First-principles data

Compound  Space group  System  Method  Result  observed
PbFCl-type CaBrF  -  -  r2SCAN+rVV10  magnetic moment 0.0 μB/atom  -
Mo2MgC3  #194  -  GGA-PBEsol  bulk modulus 244 GPa  -
HfBaS3  #194  (10-10) slab  r²SCAN  ionization potential 5.3 eV  -
YbS2  #205  -  r²SCAN  volume 23 Å³/atom  YbS2 (P4/nmm): volume = 19.06 Å³/atom (diffraction)
CuKO2  #71  -  Boltzmann equation in r2SCAN+U  share of the lattice thermal conductivity that is tunnelling between modes at 300 K by the Boltzmann equation in r2SCAN+U 4.35 %; ratio of the lattice thermal conductivity in r2SCAN+U at 300 K in the best direction to that in the worst 5.9; lattice thermal conductivity in r2SCAN+U at 300 K in the worst direction 2.12 W/(m K); mean width of the phonons, as a share of their frequency, in r2SCAN+U at 300 K 2.6 %; mean lattice thermal conductivity at 300 K by the Boltzmann equation in r2SCAN+U 5.91 W/(m K)  -
Hf3BSe2  #194  -  r2SCAN+rVV10  density 11.12 g/cm³; energy above competing phases -8 meV/atom; cohesive energy 6.59 eV/atom; states at Fermi level 0.25 per eV per atom  -
Ti4SiN3  R-3m  (01-18) surface  r²SCAN  work function 3.2 eV  -
MgSb2  #98  temperature: 600, bands: hse06, carriers: electrons, doping: 19  strained cells' stresses (r2SCAN+rVV10)  longitudinal modulus, as AMSET was given it 53 GPa  -
SiC  #164  -  HSE  computed band gap 2.0 eV  SiC (6H, P63mc): band gap = 2.9 eV
Pd6SiSb2  #189  -  r²SCAN  volume 16 Å³/atom  -
LaNiSb2  P4/nmm  -  r²SCAN  volume 25 Å³/atom  -
BaB2Se6  #64  (001) slab  r2SCAN+rVV10  ionization potential 5.8 eV  -